Computed values

DFT-PBE predicts that CdPbAs$_{2}$ (space group P$\bar{4}$m2, No. 115) (at a pressure of 2 GPa) (remark: doubtful) has a near-Fermi-level density of states (DOS, window half-width ≈ 0.2 eV) of 0.148 states/eV per atom.
PW91 predicts that cubic double perovskite Cs₂NaBiI₆ ((111) plane strained biaxially by +1.5%) has a calculated minimum direct energy gap of 2.356 eV.
rigid-ion Morse (force field) predicts that cuprite (Cu$_{2}$O) (+4.5% biaxial strain parallel to (001), zero out-of-plane strain) has a strain-induced change in total energy of 30.71 meV/atom and a half-trace of the in-plane stress tensor (compression negative) of 7.427 GPa.
DFT (LDA) predicts that CrSBr (space group Pmmn, No. 59) (spin polarisation off) (remark: doubtful: it includes the strain energy of another functional's geometry) has a ΔE vs. ferromagnetic start of 619.6 meV per Cr atom.
DFT-PBEsol gives Ba$_{3}$Pb$_{3}$P$_{4}$S$_{16}$ (space group C2/m, No. 12) an atomic volume of 23.9 Å3/atom.
DFT-PBE predicts that Ni$_{4}$GeSi$_{3}$ (space group P2$_{1}$, No. 4) (-4.5% biaxial strain parallel to (001), zero out-of-plane strain) has a near-Fermi-level density of states (DOS, window half-width ≈ 0.4 eV) of 0.264 states/eV per atom, a strain-induced change in total energy of 58.33 meV/atom and a half-trace of the in-plane stress tensor (compression negative) of -17.91 GPa.
PET-OMat-S (machine-learned potential) gives h-MgO a lowest optical-branch frequency at the BZ center (negative for an imaginary mode) of 284.5 cm^-1.
DFT-PBEsol gives chalcopyrite MgSiN$_{2}$ an average electronic part of the relative permittivity of 4.541.
r2SCAN+D4 predicts that 4H-SiC (space group P63mc) has an atomic volume of 10.2 Å3/atom. Experimentally, SiC (R3m) has a volume of 10.33 Å³/atom (diffraction).
DFT-PBEsol gives Ru$_{2}$RhPt (space group P3m1, No. 156) (remark: doubtful: the k-mesh, or the interpolation on it, may be too coarse) a near-Fermi-level density of states (DOS, window half-width ≈ 0.2 eV) of 1.219 states/eV per atom.
vdW-DF gives L12 Fe3Al (space group Pm-3m) a near-Fermi-level density of states (DOS, window half-width ≈ 0.2 eV) of 0.473 states/eV per atom, an average band velocity magnitude at E$_{F}$ of 2.965 10⁵ m/s, a spin polarization around the Fermi energy of -56.46 % and a maximum local spin moment of 2.396 μ_B. In the lab, Fe3Al (bcc, CsCl superlattice) shows an ordered moment of 2.14 μB (for Fe, Fe II site).
DFT-PBEsol predicts that FeCo3PtNi3 (space group P-4m2) has an a of 3.574 angstrom, a length of lattice vector c of 6.974 angstrom, a mass per unit volume of 11.26 g/cm³, an average nearest-neighbor distance ⟨d$_{NN}$⟩ of 2.473 angstrom, a smallest first-neighbour distance of platinum of 2.527 angstrom and a longest center-to-vertex distance in the Pt coordination polyhedron of 2.540 angstrom.
DFT (LDA) predicts that half-Heusler ErNiSb (under biaxial strain of -1.5% in the (001) plane) has an average band velocity magnitude at E$_{F}$ of 0.432 10⁵ m/s, a spin polarization around the Fermi energy of -93.76 % and a maximum local spin moment of 2.587 μ_B.
DFT-PBEsol predicts that Mn$_{2}$ZrTiO$_{6}$ (space group R3, No. 146) has an atomic volume of 11.1 Å3/atom.
PET-OMat-S (machine-learned potential) gives K$_{2}$GeBr$_{6}$ (space group P2$_{1}$/c, No. 14) a lowest optical-branch frequency at the BZ center (negative for an imaginary mode) of 27.15 cm^-1.
PBEsol+D3 predicts that GeSi$_{3}$C$_{6}$ (space group Cm, No. 8) (under biaxial strain of -2% in the (001) plane) has a calculated bandgap energy of 0.00 eV.
optB86b-vdW gives a nanosheet of MoVS$_{4}$ (ε$_{yy}$ = +2%, other strain components zero, y in-plane and ⊥ shortest lattice vector) a calculated bandgap energy of 0.00 eV.
PET-OMAD-S (machine-learned potential) gives HgGaAlTe$_{4}$ (space group I$\bar{4}$, No. 82) a compression modulus of 28 GPa.
PET-OMat-S (machine-learned potential) predicts that Fe$_{3}$CoPt$_{4}$ (space group C2/m, No. 12) (uniaxially strained by -0.5% along [001]) has an atomic volume of 13.8 Å3/atom.
PBE+D3(BJ) gives TaMoSe$_{4}$ (space group Cm, No. 8) (under biaxial strain of -1% in the (100) plane) a near-Fermi-level density of states (DOS, window half-width ≈ 0.2 eV) of 0.543 states/eV per atom, a strain-induced change in total energy of 2.908 meV/atom and a half-trace of the in-plane stress tensor (compression negative) of -2.197 GPa.
DFT-PBE gives InAlO$_{3}$ (space group R3m, No. 160) (uniaxially strained by -0.8% along [0001]) a mean ε$_{trans}$ of 0.234 %.
DFT-HSE06 gives Sr$_{2}$SnZrO$_{6}$ (space group P4/mmm, No. 123) a calculated bandgap energy of 3.96 eV.
DFT (LDA) gives Ni$_{6}$BSn$_{2}$ (space group P$\bar{6}$2m, No. 189) a total density of states (TDOS) at E$_{F}$ of 0.468 states/eV per atom.
DFT-PBEsol predicts that Mg2STe (space group P3m1) has an atomic volume of 27.5 Å3/atom.
rVV10 predicts that 2H-WS$_{2}$ (space group P6$_{3}$/mmc, No. 194) (under biaxial strain of +3% in the (0001) plane) has a m$_{e}$* of 0.44 m₀.
PET-MAD-S 1.6 (machine-learned potential) predicts that SnGeSi$_{2}$O$_{8}$ (space group C2/m, No. 12) has a lowest optical-branch frequency at the BZ center (negative for an imaginary mode) of 161.1 cm^-1.
RPBE predicts that CoNiGe$_{2}$ (space group Pmc2$_{1}$, No. 26) (keeping the PdNiGe$_{2}$ lattice) has a near-Fermi-level density of states (DOS, window half-width ≈ 0.2 eV) of 0.426 states/eV per atom.
DFT-PBEsol predicts that zinc-blende CdO (under biaxial strain of -1% in the (110) plane) (remark: without LO-TO splitting) has a highest Γ-point phonon frequency of 349 cm^-1. When unstrained CdO (rocksalt, Fm-3m) is measured, the highest zone-centre phonon is 262 cm⁻¹ (infrared measurements).
DFT-PBE gives NbMoCN (space group P3m1, No. 156) (under biaxial strain of -1.2% in the (0001) plane) a near-Fermi-level density of states (DOS, window half-width ≈ 0.2 eV) of 0.277 states/eV per atom, a strain-induced change in total energy of 6.502 meV/atom and a half-trace of the in-plane stress tensor (compression negative) of -8.067 GPa.
DFT-PBEsol gives Cd$_{3}$Ga$_{2}$O$_{6}$ (space group R3m, No. 160) (uniaxially strained by -3% along [11$\bar{2}$0]) an a of 3.373 angstrom, a length of lattice vector c of 45.50 angstrom, a mass per unit volume of 6.555 g/cm³, an average nearest-neighbor distance ⟨d$_{NN}$⟩ of 2.048 angstrom, a smallest first-neighbour distance of oxygen of 1.913 angstrom and a longest center-to-vertex distance in the O coordination polyhedron of 2.250 angstrom.
DFT-r2SCAN predicts that Ba$_{2}$ZrSnO$_{6}$ (space group Fm$\bar{3}$m, No. 225) has a calculated minimum direct energy gap of 4.814 eV. Experiment gives BaZr0.5Sn0.5O3 (alloy, Pm-3m) a band gap of 4.2 eV (UV-vis diffuse reflectance at room temperature).
rSCAN predicts that zinc-blende InSb (space group F-43m) (+2% uniaxial strain along [110]) (remark: doubtful: so small a gap may close between the k-points) has a calculated bandgap energy of 0.03 eV. Measurements on unstrained InSb (zincblende, F-43m) find a band gap of 0.17 eV (300 K).